* tetragonal YFeB in P4/nmm, tetragonal: PBEsol lattice constant a 3.513 Å, lattice constant c 7.560 Å, density 5.537 g/cm³, mean distance to the nearest neighbour 2.277 Å, shortest distance between two atoms 2.014 Å
* rhombohedral BaPb3 in R-3m, rhombohedral: r²SCAN lattice constant a 7.423 Å, lattice constant c 25.81 Å, density 9.211 g/cm³, mean distance to the nearest neighbour 3.383 Å, shortest distance between two atoms 3.186 Å [measured: a = 7.291, c = 25.644 Å (diffraction), density = 9.62 g/cm³ (Mg3In type, single crystal, X-ray density, single-crystal X-ray diffraction)]